DFT results

Crystal	Space group	Functional	Volume [Å³/atom]	experimental value
AgInSe2	P21	MACE-MPA-0 (machine-learned potential)	29.3	AgInSe2 (I-42d): volume 27.27 Å³/atom (diffraction)
fluorite PaO$_2$	-	SevenNet-l3i5 (machine-learned potential)	13.6	volume 14.00 Å³/atom (diffraction)
AgSb3Te4	I4/mmm	HISS	29.3	-
CaMgP$_2$Se$_6$	R3, No. 146	HSE06+D3	26.0	-
Ir$_4$BiSb$_3$Se$_4$	R3, No. 146	PET-MAD-S 1.6 (machine-learned potential)	20.6	-
Cd$_2$OSe	I$\bar{4}$2d, No. 122	r2SCAN	21.6	-
TiPd	P21/m	PBEsol	15.1	TiPd (Pm-3m): volume 16.08 Å³/atom (diffraction)
Zr$_3$Ti$_3$CoSeS	P$\bar{6}$, No. 174	vdW-DF3-opt1	16.3	-
PtPd$_4$	I4/m, No. 87	PBEsol	14.6	-
RhNiCu4	P4/mmm	PBEsol	11.6	-
TbAg2Si2	I4/mmm	r2SCAN	18.4	volume 18.29 Å³/atom (diffraction)
SrPdGa$_4$	Cmcm, No. 63	HSE12s	19.8	-
Hf4Mn2Fe3Co3	P-1	PBEsol	13.3	-
ordered Cs$_{2.5}$K$_{0.5}$H$_2$F	C2/m, No. 12	HSE06	29.3	-
ordered Ga$_{0.8}$Al$_{0.2}$As	Cm, No. 8	MACE-MPA-0 (machine-learned potential)	23.6	-
CdSnSb2	I-42d	PET-MAD-S 1.6 (machine-learned potential)	34.9	-
Zr2HF	P-4m2	SevenNet-0 (machine-learned potential)	15.7	-
Ti2VSi3	Amm2	PBEsol	13.7	-
Fr$_2$ScAgCl$_6$	Fm$\bar{3}$m, No. 225	HSE06	29.9	-
MnPdS2	R-3m	MACE-MPA-0 (machine-learned potential)	16.8	-
Cd2Al8As7PS2	Pm	PET-OMAD-S (machine-learned potential)	22.9	-
La2CuSi2	C2/m	PBEsol	21.8	-
LaNiGe$_2$	Pnma, No. 62	PBEsol	19.0	-
TaWMo2	Imm2	EAM (force field)	16.3	-